Simulation summary

Q: What does EAM (force field) give for the (11-20) face of Co-Cu compound CoCu (space group P-6m2) (3.7 Å thick layer)?
A: The surface energy σ is 2.02 J m-2.

Q: What does DFT (PBEsol) give for Al substituting for Si in wurtzite SiGe (space group P63mc) (1 in 18)?
A: The ΔE_sub is 0.39 eV.

Q: What does EAM (force field) give for Fe3CoPdNi (space group Amm2)?
A: The frequency of the lowest Γ-point optical mode (negative values denote imaginary frequencies) is 138.7 cm-1.

Q: What does DFT (PBE) give for MnOTeZn (space group P3m1)?
A: The a-axis length is 3.911 Å, the lattice parameter c is 6.244 Å, the calculated density is 5.298 g/cc, the average nearest-neighbor distance ⟨dNN⟩ is 2.193 Å and the min. internuclear distance is 1.965 Å.

Q: What does DFT (PBE) give for a (001)-oriented B1 rubidium chloride surface (13.1 Å thick layer) (remark: doubtful: it includes the strain energy of another functional's geometry)?
A: The surface energy σ is 0.10 J m-2.

Q: What does DFT (PBEsol) give for the (11-20) surface of γ-MoC (space group P-6m2) (7.2 Å film)?
A: The work function is 4.30 eV.
Measurements on MoC (phase not stated) find a work function of 3.8 eV.

Task: estimate the HSE06 hybrid DFT result for a nanosheet of SSb2SeTe (space group P2_1/m) (1-layer).
Answer: calculated smallest valence-to-conduction band gap at the same k-point 1.305 eV

Task: estimate the vdW-DF-cx result for the Ag_Ru defect in marcasite-type ruthenium diantimonide (1 out of 8) (remark: doubtful).
Answer: total spin moment ms of the cell 0.001 μ_B and maximum spin magnetic moment on a single atom 0.000 μ_B

Task: estimate the r²SCAN+rVV10 result for a (010)-oriented CNNb4 surface (space group P2_1/m) (7.8 Å thick layer).
Answer: work function 3.52 eV

Task: estimate the DFT (PBE) result for the Pb_Bi defect (site 2 of 2) in bismuth iron aluminum oxide (Bi2FeAlO6) (space group R3) (1 out of 6) (remark: doubtful).
Answer: total spin moment ms of the cell 12 μ_B

Q: What does r2SCAN meta-GGA give for WMo7N8 (space group Cm)?
A: The a-axis length is 10.04 Å, the lattice constant b is 5.729 Å and the lattice parameter c is 5.634 Å.

Q: What does DFT (PBE) give for a nanosheet of GeSe (germanium monoselenide)?
A: The electron band mass is 0.20 m₀.

Task: estimate the SevenNet-l3i5 (machine-learned potential) result for ordered CdIn0.5Ga1.5O4 (space group R-3m).
Answer: E_f -1.58 eV per atom

Task: estimate the PET-OMat-S (machine-learned potential) result for the Na-Th compound NaTh3 (space group Pm-3m).
Answer: Voigt–Reuss–Hill shear modulus 22.15 GPa, E_Hill 56.96 GPa, elastic stiffness c11 62.93 GPa, elastic stiffness c12 34.95 GPa, elastic stiffness c44 30.14 GPa and νH 0.286

Q: What does DFT (PBE) give for a (010)-oriented ordered Sn0.5Ge0.5O2 surface (space group P2_1/c) (5.0 Å thick layer)?
A: The surface energy σ is 1.03 J m-2.

Q: What does DFT (PBEsol) give for hafnium zirconium nitride (HfZr5N6) (space group P-6m2)?
A: The D(E) averaged from about 0.4 eV below to about 0.4 eV above EF is 0.266 states/eV per atom.

Task: estimate the DFT (PBEsol) result for a (111)-oriented fluorite-type nickel disilicide surface (12.4 Å thick layer).
Answer: surface energy σ 1.20 J m-2

Task: estimate the rev-vdW-DF2 result for NOTiZr (space group R3m).
Answer: D(E) averaged from about 0.4 eV below to about 0.4 eV above EF 0.417 states/eV per atom

Q: What does DFT (PBEsol) give for L11 NiCu (space group R-3m)?
A: The V/N is 10.8 Å³ per atom.

Task: estimate the vdW-DF-C09 result for a sheet of HfTe2 (space group P63mc) (3 layers).
Answer: D(E) averaged from about 0.2 eV below to about 0.2 eV above EF 0.278 states/eV per atom

Q: What does r2SCAN meta-GGA give for the Ni_Mn defect in manganese(II) titanate-II (1 out of 8)?
A: The total spin moment ms of the cell is 3.001 μ_B and the maximum spin magnetic moment on a single atom is 4.351 μ_B.

Q: What does HSE06+D3(BJ) give for BiNaP2Se6 (space group P2_1)?
A: The calculated band gap is 2.45 eV.

Q: What does EAM (force field) give for the (110) face of Mg-Ag compound MgAg2 (space group C2/m) (8.9 Å thick layer)?
A: The surface energy σ is 0.80 J m-2.

Q: What does DFT (PBEsol) give for Mn2FeCo (space group Immm)?
A: The E_f is 0.11 eV per atom.

Q: What does r²SCAN+D4 give for the (110) surface of CdO (space group F-43m) (9.1 Å film)?
A: The E_vac − E_VBM is 5.87 eV.

Q: What does WC give for CIn2Te (space group R3m) (remark: doubtful: it includes the strain energy of another functional's geometry)?
A: The E_f is 0.50 eV per atom.

Q: What does SCAN give for the neutral V_Cs defect (next to 1 Br, 6 Cs and 3 P) in BrCs4P (space group R-3m) (24-atom simulation cell, with respect to the elemental phases) (remark: doubtful: it includes the strain energy of another functional's geometry)?
A: The formation energy is 1.31 eV.

Q: What does HSE06@PBE give for a (110)-oriented zincblende indium(III) phosphide surface (16.8 Å thick layer)?
A: The E_vac − E_VBM is 5.56 eV.
Experiment gives it an ionisation energy of 5.69 eV ((110) face, photoelectric threshold).

Q: What does DFT (PBE) give for Pb7S8Sb (space group Cm) (dopants close together) (remark: doubtful: it includes the strain energy of another functional's geometry)?
A: The E_int of the pair (< 0 for attraction) is 0.032 eV.

Q: What does DFT (PBE) give for the (001) face of Co-Ni-Al compound CoNiAl2 (space group P2_1) (13.7 Å thick layer)?
A: The work function is 4.46 eV.

Task: estimate the HSE06 hybrid DFT result for a nanosheet of GeSe6Sn2 (space group C2/m) (1-layer).
Answer: E_vac − E_VBM 6.34 eV

Task: estimate the HSE06@PBE result for the (001) face of strontium telluride (SrTe2) (space group Pa-3) (11.9 Å thick layer).
Answer: electron affinity 3.16 eV